Crystal; Space group; System; Method; Result; experiment
m-ZrLi2O3; -; (001) biaxial strain, ε = +1.5%; PBE; "lattice parameter a 5.528 angstrom; b-axis length 9.213 angstrom; unit-cell edge length c 5.451 angstrom; theoretical density 3.994 g/cm3; average nearest-neighbour interatomic distance 2.088 angstrom; min. Li–1NN distance 2.059 angstrom"; "ZrLi2O3 (C2/c): a = 5.422, b = 9.022, c = 5.419 Å (neutron powder diffraction, on the paper's own axes); unstrained ZrLi2O3 (C2/c): density 4.15 g/cm³"
SnGeSeTe; Pm; -0.8% uniaxial strain parallel to [010]; rev-vdW-DF2; "lattice parameter a 4.637 angstrom; b-axis length 4.136 angstrom; unit-cell edge length c 11.61 angstrom; theoretical density 5.935 g/cm3; average nearest-neighbour interatomic distance 2.729 angstrom; min. Te–1NN distance 2.757 angstrom"; -
In2CTe; R3m; -; PBEsol; "lattice parameter a 3.947 angstrom; unit-cell edge length c 21.68 angstrom; theoretical density 6.287 g/cm3; average nearest-neighbour interatomic distance 2.362 angstrom; min. In–1NN distance 2.173 angstrom; maximum distance from In to its first-shell neighbors 2.304 angstrom"; -
GaIn2Sc2N5; R3m; (0001) biaxial strain, ε = -1%; PBEsol; "lattice parameter a 3.157 angstrom; unit-cell edge length c 38.92 angstrom; theoretical density 6.811 g/cm3; average nearest-neighbour interatomic distance 2.220 angstrom; min. N–1NN distance 2.161 angstrom; maximum distance from N to its first-shell neighbors 2.307 angstrom"; -